Calculated properties

H₄HfZr (space group R3̄m, No. 166); r2SCAN+SOC (remark: doubtful: it includes the strain energy of another functional's geometry); E_form -0.58 eV/atom
CNNbZr (space group P4/mmm, No. 123), superlattice with 1/1 periodicity; DFT (PBE); E_form -1.02 eV/atom
IrRe₃ (space group I4/mmm, No. 139); DFT (PBEsol); E_form -0.09 eV/atom
YTaO4 (space group I-4m2); DFT (PBEsol); E_form -3.25 eV/atom; vs measured: YTaO4 (M' monoclinic, P2/c): formation enthalpy -2067 kJ/mol (powder, 298 K, oxide melt solution calorimetry with literature oxide enthalpies)
C₂Ta₂TiV (space group Pm, No. 6); SCAN (remark: doubtful: it includes the strain energy of another functional's geometry); E_form -0.63 eV/atom
AlAsGaP (space group R3m, No. 160), superlattice with 2/2 periodicity; MACE-MPA-0 (machine-learned potential); E_form -0.47 eV/atom
Co₂GeRu₂SiZn₂ (space group P4̄m2, No. 115), superlattice with 1/1 periodicity; DFT-LDA (remark: doubtful: it includes the strain energy of another functional's geometry); E_form -0.28 eV/atom
GeSi₇Ta₄ (space group Imm2, No. 44); SevenNet-l3i5 (machine-learned potential); E_form -0.35 eV/atom
AlPtSr (space group P6̄m2, No. 187); DFT (PBE) (remark: doubtful: it includes the strain energy of another functional's geometry); E_form -0.78 eV/atom
MgO₆SiSnZn (space group R3, No. 146), superlattice with 1/1 periodicity; DFT (PBE) (remark: doubtful: it includes the strain energy of another functional's geometry); E_form -2.01 eV/atom
In2Al2AsPSb2 (space group Pmm2), 1 + 1 superlattice; PET-MAD-S 1.6 (machine-learned potential); E_form -0.33 eV/atom
GaN₂Sc (space group P4/mmm, No. 123); DFT (PBEsol); E_form -1.05 eV/atom
Mo₃Nb (space group P4/mmm, No. 123); PET-OMAD-S (machine-learned potential); E_form -0.07 eV/atom
S₂Ta, nanosheet; rev-vdW-DF2; E_form -1.09 eV/atom
CdHgZn2S4 (space group P3m1), 2 + 2 superlattice; DFT (PBEsol); E_form -0.59 eV/atom
Hf₂S₂SeTe (space group P3m1, No. 156), superlattice with 2/2 periodicity; PBE+D3(BJ); E_form -1.38 eV/atom